Simulation summary

Compound & Symmetry & Case & Method & Electron affinity χ [eV] & measured \\
\hline
In5P3As2 & C2, monoclinic & (100) face, 9.4 Å thin film & GGA-PBEsol & 3.91 & - \\
AcTlI & - & neutral thallium-on-iodine antisite defect in a sheet, 24-atom supercell & HSE06 & 3.54 & - \\
HgSnS & P3m1, trigonal & (11-20) face, 9.9 Å thin film & LDA & 4.02 & - \\
ZrSe2 & P-6m2 & sheet, 5 layers & LDA & 5.88 & ZrSe2 (P-3m1): electron affinity = 5.02 eV ((001) face, photoemission threshold minus known band gap) \\
RbNbAsO5Cl & P4/nmm, tetragonal & (100) face, 6.7 Å thin film & GGA-PBEsol & 3.46 & - \\
LiLa2O3H & Immm, orthorhombic & (010) face, 7.5 Å thin film & BLYP+D3 & 1.09 & - \\
K4H3F & I4/mmm, tetragonal & (100) face, 5.5 Å thin film & r²SCAN & 0.32 & - \\
PbSbO2I & P21/m, monoclinic & (010) face, 10.6 Å thin film & HSEsol & 2.87 & - \\
Ti2RhNiSb2 & R3m, rhombohedral & (11-20) face, 8.4 Å thin film & r²SCAN & 4.22 & - \\
rock-salt KBr & Fm-3m, cubic & (001) face, 13.1 Å thin film & PBEsol+D3(BJ) & 0.90 & KBr (Fm-3m): electron affinity = 0.9 eV (published photoelectric threshold minus luminescence-excitation gap) \\
Tl2S2Te & Cmc21, orthorhombic & (110) face, 17.8 Å thin film & LDA & 3.99 & - \\
FrCdP & P4/nmm, tetragonal & (100) face, 15.7 Å thin film & mBEEF & 2.51 & - \\